Task: estimate the GGA-PBE result for InScSiGeO$_7$ in P1.
Answer: volume 12.6 Å³/atom

Q: What does GGA-PBEsol give for WP2 in C2/m?
A: The volume is 14.5 Å³/atom.
When it is measured, the volume is 14.60 Å³/atom (diffraction).

Task: estimate the r²SCAN result for a (100) slab of TlSe-type InTlS$_2$ (d$_{slab}$ = 15.5 Å).
Answer: ionization potential 6.10 eV

Q: What does GGA-PBEsol give for Ti substituting for Zr in ZrPtGe in F-43m (1 in 8)?
A: The theoretical widest gap near the Fermi level is 1.238 eV and the theoretical gap between filled and empty levels is 1.238 eV.

Q: What does LDA give for a (111) slab of CaF2-type NiSi$_2$ (d$_{slab}$ = 12.4 Å) (remark: doubtful: it includes the strain energy of another functional's geometry)?
A: The surface energy is 1.38 J/m2.

Task: estimate the r²SCAN result for a (010) slab of MoWTa$_2$Si$_8$ in Cmm2 (d$_{slab}$ = 12.0 Å).
Answer: mean distance to the nearest neighbour 2.538 Å, distance between the film's outermost nuclei 10.34 Å and shortest distance between two atoms 2.491 Å

Task: estimate the GGA-PBE result for a (0001) slab of ilmenite-type TiNiO$_3$ (d$_{slab}$ = 13.8 Å) (remark: doubtful: the gap is so narrow that the bands may be crossed or inverted).
Answer: theoretical band gap 0.08 eV

Q: What does r²SCAN give for the point defect Cd$_{Hg}$ (q = 0) in Hg$_2$Cd$_5$SeTe$_6$ in Imm2 (supercell size: 28 atoms)?
A: The mean outward shift of the defect site's first shell of neighbours is -0.007 Å and the largest shift of a host atom is 0.013 Å.

Task: estimate the GGA-PBEsol result for Bi substituting for Sn in VCo2Sn in Fm-3m (1 in 8).
Answer: density of states within about 0.4 eV of the Fermi level 1.097 states/eV per atom, spin polarisation near the Fermi level 24.99 %, net spin moment of the cell 24.52 μB and largest spin moment on one atom 1.048 μB

Task: estimate the GGA-PBEsol result for the point defect Mg$_{Lu}$ (q = 0) in Ga$_3$In$_3$LuMg in P-4m2 (32-atom supercell, elemental reference states) (remark: doubtful).
Answer: formation energy 1.33 eV

Task: estimate the GGA-PBE result for a (11-20) slab of CdS in P6$_3$/mmc (d$_{slab}$ = 11.5 Å) (remark: doubtful: it includes the strain energy of another functional's geometry).
Answer: surface energy 0.23 J/m2

Q: What does GGA-PBEsol give for NaKTe in Pnma (remark: doubtful: it includes the strain energy of another functional's geometry)?
A: The formation energy is -0.98 eV/atom.

Task: estimate the PET-MAD-S 1.6 (machine-learned potential) result for ZrHf in P-6m2.
Answer: volume 23.0 Å³/atom

Q: What does MACE-MPA-0 (machine-learned potential) give for NiPtRu$_2$ in P4mm?
A: The volume is 13.7 Å³/atom.

Q: What does GGA-PBE give for the point defect Ga$_{In}$ in AlInZnS$_4$ in R3m (on 1 of 4 sublattice sites)?
A: The lattice constant a is 3.924 Å, the lattice constant c is 32.45 Å, the mean distance from the doped site to its 6 nearest neighbours is 2.552 Å and the change in volume per atom is -1.587 %.

Task: estimate the r²SCAN result for a (110) slab of bcc Fe in Im-3m (d$_{slab}$ = 9.9 Å).
Answer: surface energy 2.52 J/m2
As measured, Fe (δ, Im-3m) has a mean surface energy of 1.91 J/m² (at melting point, in argon, zero creep).

Q: What does GGA-PBEsol give for the (0001) surface of beta-Si3N4 in P63/m (5.8 Å film)?
A: The ionization potential is 6.23 eV.

Q: What does r²SCAN give for the point defect In$_{Cd}$ (next to 3 S and 1 Te) in ZnMgCd$_2$S$_3$Te in Pm (on 1 of 8 sublattice sites)?
A: The substitution energy is 1.27 eV.

Q: What does r²SCAN give for InAlPSb in P3m1?
A: The density of states within about 0.2 eV of the Fermi level is 0.029 states/eV per atom.

Q: What does SevenNet-l3i5 (machine-learned potential) give for the point defect Va$_{As}$ (q = 0) in Nb$_2$AsP in Imm2 (biaxially strained by -0.75% in the (001) plane (tetragonal {001}), cell of 36 atoms, relative to the elemental phases)?
A: The formation energy is 2.94 eV.

Task: estimate the GGA-PBEsol result for a (11-20) slab of MgCaLi$_4$Si$_2$ in R3m (d$_{slab}$ = 4.5 Å).
Answer: surface energy 0.71 J/m2

Task: estimate the PET-OMAD-S (machine-learned potential) result for CuS2 in Pnnm.
Answer: formation energy -0.20 eV/atom

Task: estimate the WC result for NaLiTa2O6 in R3.
Answer: theoretical widest gap near the Fermi level 3.283 eV and theoretical gap between filled and empty levels 3.283 eV

Task: estimate the GGA-PBEsol result for the (11-20) surface of Ga2AlP2As in P3m1 (9.8 Å film).
Answer: mean distance to the nearest neighbour 2.355 Å, distance between the film's outermost nuclei 8.506 Å and shortest distance between two atoms 2.313 Å